Simulation summary

| compound | symmetry | system | theory | remark | result | measured |
|---|---|---|---|---|---|---|
| tetragonal Sc4CoRu3C8 | I-42m, #121 | external pressure of 3 GPa | GGA-PBEsol | - | calculated band gap 0.00 eV | - |
| LiTaO3 | R-3c | +6.75% shear strain between [0001] and [1-100] | GGA-PBEsol | - | energy relative to the unstrained cell 16.86 meV/atom; shear stress 7.550 GPa | - |
| ThCr2Si2-type NpCo2Si2 | - | - | GGA-PBEsol | not the ground state | volume 14.1 Å³ per atom | - |
| trigonal ordered Cd0.5Zn0.5Se0.875Te0.125 | P3m1, #156 | - | Stillinger-Weber (force field) | - | lowest optical phonon at the zone centre (negative if imaginary) 23.12 cm⁻¹ | - |
| HfPtS4 | P1 | - | LDA | - | electron effective mass 0.74 electron masses | - |
| orthorhombic LaSeCl | Pmmn, #59 | keeping the YSeCl lattice | HSE06+D3 | doubtful | electron effective mass 0.72 electron masses | - |
| trigonal In2AlP2Sb | P-3m1, #164 | - | PET-OMat-S (machine-learned potential) | - | formation energy -0.08 eV per atom | - |
| KTaO3 | Pm-3m | +1% biaxial strain in the (110) plane | GGA-PBEsol | - | electron effective mass 0.39 electron masses | unstrained KTaO3 (perovskite, Pm-3m): electron mass 0.8 m_e (density-of-states, Seebeck coefficient) |
| ruthenocene (C10H10Ru) | - | - | r2SCAN+D3(BJ) | - | volume 9.1 Å³ per atom | volume 9.71 Å³/atom (292 K, diffraction) |
| tetragonal TaW8 | I4/mmm, #139 | - | GGA-PBEsol | - | volume 15.9 Å³ per atom | - |
| Mg3PtGa3Ge2 | P-62m | - | LDA | doubtful: it includes the strain energy of another functional's geometry | formation energy -0.39 eV per atom | - |
| N | Immm | at 3 GPa | rev-vdW-DF2 | doubtful: two programs disagree under rev-vdW-DF2 | volume 15.3 Å³ per atom | - |
| Ge2SnSiO8 | Pmmm | -1% uniaxial strain along [001] | optB86b-vdW | - | calculated band gap 1.80 eV | - |
| rhombohedral BaBiSeS | R3m, #160 | - | RPA@r2SCAN | - | formation energy -1.17 eV per atom | - |
| ε-tricobalt nitride | - | under biaxial strain of -1.5% in the (11-20) plane | r²SCAN | - | density of states within about 0.2 eV of the Fermi level 0.917 states/eV per atom; spin polarisation near the Fermi level -64.31 %; largest spin moment on one atom 1.294 μB | - |
| Nb3TiGe2Sn2 | P3m1 | - | PBEsol+SOC | - | density of states within about 0.2 eV of the Fermi level 0.508 states/eV per atom | - |
| rhombohedral Sr2MnGa2O6 | R-3m, #166 | external pressure of 5 GPa | TASK | - | magnetic moment 0.27 μB per atom | - |
| cubic AgW3 | Fm-3m, #225 | - | r²SCAN | - | volume 16.2 Å³ per atom | - |
| tetragonal Cd2AlO4 | I4/mmm, #139 | - | vdW-DF | - | density of states within about 0.2 eV of the Fermi level 0.941 states/eV per atom | - |
| tetragonal LaPt2Ga2 | P4/nmm, #129 | - | HSE | - | calculated band gap 0.00 eV | - |
| IrSbP | P21/c | - | HSE | - | electron effective mass 1.21 electron masses | - |
| Cs2InSb | P21/m | -1% uniaxial strain along [010] | PET-OMAD-S (machine-learned potential) | - | energy relative to the unstrained cell 0.343 meV/atom; uniaxial stress, positive in tension -0.237 GPa | - |
| tetragonal Hf2VRu | P4/mmm, #123 | - | rSCAN | not the ground state | volume 17.5 Å³ per atom | - |
| trigonal CrTiNbN3 | P3m1, #156 | under biaxial strain of +1.5% in the (10-10) plane | GGA-PBEsol | - | volume 9.6 Å³ per atom | - |